With r²SCANh, we obtain for MgSnAsP (Cc) (remark: without LO-TO splitting) an ω$_{max}$(Γ) of 357 cm-1.
Calculations on SrBa$_{4}$O$_{5}$ (R$\bar{3}$m) with r²SCANh (remark: without LO-TO splitting) yield an ω$_{max}$(Γ) of 421 cm-1.
With r²SCAN+rVV10, we obtain for Cs$_{2}$Te$_{3}$ (Cmc2$_{1}$) (remark: without LO-TO splitting) an ω$_{max}$(Γ) of 165 cm-1.
Calculations on Hf7SiO16 (P1) with PBE0 (remark: without LO-TO splitting) yield an ω$_{max}$(Γ) of 830 cm-1.
Calculations on Sr$_{2}$MnO$_{6}$H$_{6}$ (P2$_{1}$/c) with r²SCAN+U (remark: without LO-TO splitting) yield an ω$_{max}$(Γ) of 3724 cm-1.
Calculations on In$_{2}$BaTe$_{4}$ (Cccm) with r²SCAN+rVV10 (remark: without LO-TO splitting) yield an ω$_{max}$(Γ) of 196 cm-1.
With r2SCAN, we obtain for Al$_{3}$Ca$_{3}$N$_{5}$ (P$\bar{1}$) (remark: without LO-TO splitting) an ω$_{max}$(Γ) of 843 cm-1.
With r2SCAN, we obtain for AgTeO3 (P21/m) (remark: without LO-TO splitting) an ω$_{max}$(Γ) of 769 cm-1.
Experimentally, BN (F-43m) has a highest zone-centre phonon of 1055 cm⁻¹ (zinc blende, UV Raman). Calculations on BN (F-43m) with r2SCAN (remark: without LO-TO splitting) yield an ω$_{max}$(Γ) of 1044 cm-1.
With r2SCAN, we obtain for BiAg$_{2}$O$_{3}$ (Pnn2) (remark: without LO-TO splitting) an ω$_{max}$(Γ) of 508 cm-1.
With r2SCAN, we obtain for Nb$_{4}$ZnLi$_{2}$O$_{12}$ (P1) (remark: without LO-TO splitting) an ω$_{max}$(Γ) of 906 cm-1.
Calculations on In$_{2}$Lu$_{2}$Ba$_{3}$O$_{9}$ (R32) with r2SCAN (remark: without LO-TO splitting) yield an ω$_{max}$(Γ) of 692 cm-1.